Simulation summary

Ga2N [R-3m] was studied in PET-MAD-S 1.6 (machine-learned potential), where its wavenumber of the lowest-lying optical phonon at the Brillouin zone centre (negative if imaginary) equals -46.91 cm-1.
TaVMn4Ga2 [I4/mmm] was studied in r²SCAN (remark: doubtful; without LO-TO splitting), where its highest phonon wavenumber at q = 0 (without LO–TO splitting) equals 271 cm-1.
nickel orthogermanate [Fd-3m] was studied in HSE, where its lattice parameter a equals 8.230 Å, its ρ equals 6.054 g/cc, its mean NN distance equals 1.857 Å, its d_min(Ni–first shell) equals 2.061 Å and its longest Ni–X distance (X = first-shell neighbor) equals 2.061 Å. When Ni2GeO4 (Fd-3m) is measured, a = 8.231 Å (spinel).
Ti2ZrNi [P4/mmm] was studied in OFR2, where its theoretical E_g equals 0.00 eV.
LiBaAs [P63/mmc] was studied in GGA-PBEsol (remark: doubtful), where its effective mass of electrons equals 0.37 m0.
CuNbO3 [C2/m] was studied in GGA-PBEsol, where its cell volume per atom equals 13.8 Å^3/atom. In experiments on it, the volume is 13.54 Å³/atom (diffraction).
Within MACE-MPA-0 (machine-learned potential), LaRh2Si2P [I4/mmm] is found to have a Hill shear modulus of 42.21 GPa, an aggregate Young's modulus Y (VRH) of 111.1 GPa, an elastic stiffness coefficient c11 of 179.6 GPa, an elastic stiffness coefficient c12 of 102.5 GPa, an elastic stiffness coefficient c13 of 49.23 GPa and an elastic stiffness coefficient c33 of 160.6 GPa.
Within MS-B86bl, CsLi2Au3Br6 [C2/m] (remark: doubtful: it includes the strain energy of another functional's geometry) is found to have a formation energy per atom of -0.80 eV per atom.
gamma′-TaCo3 (+2.4% biaxial strain in the (111) plane, other dimensions held) was studied in GGA-PBEsol, where its wavenumber of the lowest-lying optical phonon at the Brillouin zone centre (negative if imaginary) equals 155.4 cm-1.
Within GGA-PBEsol, Cu2Al2S2TeSe [P1] (remark: doubtful) is found to have a static dielectric constant of 10.3.
BeAlGaTe3Se [P1] was studied in GGA-PBEsol, where its formation energy per atom equals -0.42 eV per atom.
Ti2PdTe3Se3 [R3] was studied in r2SCAN+rVV10, where its cell volume per atom equals 24.9 Å^3/atom.